Pb3SnO4 (space group Pm) | HSE06 | calculated band-gap energy 2.44 eV
MgScGaSnN4 (space group Pm), C substituting for N (next to 1 Ga, 2 Mg and 1 Sn), under +3.6% of biaxial strain in the (100) plane (on the ordered crystal's own axes), 1 in 16 | MACE-MPA-0 (machine-learned potential) | substitution energy 2.72 eV
WMoSe3Te (space group P3m1) | PBE+D3(BJ) | cell parameter a 3.328 Å | c 25.93 Å
HfSSe (space group C2/m), atomically thin sheet, 1 ML | r²SCAN | ionization potential 6.04 eV
bismuth disulfide (001) surface (space group C2/m), 4.4 Å thin film | PBE0@PBE | calculated lowest direct bandgap 3.061 eV
Cs2Tl2Cl3F3 (space group R3m), point defect V_Cs^{0} (12-fold site), 30-atom supercell, elemental reference states | r²SCAN (remark: doubtful: it includes the strain energy of another functional's geometry) | formation energy 5.67 eV
CdNi2Br6 (space group C2/m), sheet, 1 layer | PET-OMat-S (machine-learned potential) (remark: doubtful: it includes the strain energy of another functional's geometry) | formation enthalpy -0.67 eV atom⁻¹
Ge3Si (space group C2/m), point defect Sn_Si, 1-in-12 replacement | r²SCAN | cell parameter a 13.21 Å | b lattice parameter 3.988 Å | c 6.893 Å | average distance from the dopant site to its 4 nearest neighbors 2.580 Å | relative change in volume per atom 1.285 %
La3YN4 (space group Pm-3m) | optB88-vdW (remark: doubtful: it includes the strain energy of another functional's geometry) | excess enthalpy over a mechanical mixture of Fm-3m LaN and Fm-3m YN 68.38 meV/atom
Ca8BiSb3O2 (space group Amm2) | rSCAN | hole eff. mass (directional harmonic avg.) 0.275 mₑ
monoclinic indium germanate (110) surface, 5.2 Å thin film | LDA | electron affinity (EA) 6.21 eV
ScCu2PS2 (space group I4/mmm) | GGA-PBE | average DOS within approximately ±0.2 eV of the Fermi level 0.750 states/eV per atom
Al4As3P (space group P-43m) | LAK | bulk modulus B0 78 GPa
Ga2AsBi (space group P3m1) | GGA-PBE | lowest Γ-point phonon frequency excluding acoustic modes (imaginary reported as negative) 33.67 1/cm
zinc metastannate (100) surface (space group C2/m), 6.3 Å thin film | GGA-PBE | calculated band-gap energy 0.61 eV; vs experiment: bulk ZnSnO3 (R-3): optical gap 3.7 eV (at an unstated temperature, by optical absorption)
Mg3ZnS4 (space group Pm-3m), neutral Zn interstitial, 32-atom cell, from the pure elements | GGA-PBEsol (remark: doubtful: it includes the strain energy of another functional's geometry) | formation energy 1.52 eV